Simulation summary

Task: estimate the DFT-HSE06 result for rhombohedral ScInO3 (R3c).
Answer: theoretical band gap 4.2 eV

Q: What does DFT (LDA) give for a nanosheet of monoclinic PtPdS4 (P2/m) (1L)?
A: The theoretical band gap is 1.1 eV.

Q: What does HSE06@PBE give for Bi2OS2 (P4/nmm)?
A: The theoretical band gap is 1.2 eV.
Experimentally, it has an optical gap of 0.99 eV (from a Tauc plot that assumes a direct transition, at an unstated temperature, by diffuse reflectance, on a powder).

Q: What does DFT-r2SCAN give for triclinic Al3In2GaN6 (P1)?
A: The theoretical band gap is 2.3 eV.

Task: estimate the PBE0@PBE result for a nanosheet of 1T-hafnium disulfide (P-3m1) (number of layers: 5).
Answer: theoretical band gap 2.6 eV
In experiments on bulk HfS2 (P-3m1), the band gap is 1.96 eV (indirect).

Task: estimate the DFT-PBEsol result for the (001) surface of orthorhombic CsSi (cesium monosilicide) (Cmcm) (thickness t = 7.8 Å).
Answer: theoretical band gap 0.3 eV

Q: What does HSEsol give for the (001) surface of cubic MgO (magnesium oxide) (Fm-3m) (thickness t = 12.7 Å)?
A: The theoretical band gap is 5.0 eV.
In the lab, bulk MgO (Fm-3m) shows a band gap of 7.8 eV.

Q: What does DFT-HSE06 give for YLuSi2O7 (C2)?
A: The theoretical band gap is 6.5 eV.

Task: estimate the r2SCAN0 result for cubic Mg3CdO4 (P-43m).
Answer: theoretical band gap 4.7 eV

Q: What does rev-vdW-DF2 give for the (001) surface of γ-TiCu (thickness t = 17.5 Å)?
A: The theoretical band gap is 0.0 eV.

Q: What does DFT-PBEsol give for the (001) surface of ZnP2 (P41212) (18.4 Å film)?
A: The theoretical band gap is 1.4 eV.
In the lab, bulk ZnP2 (P41212) shows a band gap of 2.14 eV (300 K, indirect absorption edge).

Q: What does PBE+D2 give for orthorhombic Ag2PdO2 (Immm)?
A: The theoretical band gap is 0.0 eV.

Q: What does PBE+D3(BJ) give for cubic AlGa3F12 (Im-3m)?
A: The theoretical band gap is 4.5 eV.

Task: estimate the DFT-HSE06 result for In2GaAl3P3As3 (Cm).
Answer: theoretical band gap 2.1 eV

Q: What does DFT-PBEsol give for the (11-20) surface of rhombohedral Fe2TeSe (R-3m) (thickness t = 7.3 Å) (remark: doubtful)?
A: The theoretical band gap is 0.0 eV.

Task: estimate the DFT-PBEsol result for a (001) thin film of CaAg (slab thickness of about 14 Å).
Answer: theoretical band gap 0.0 eV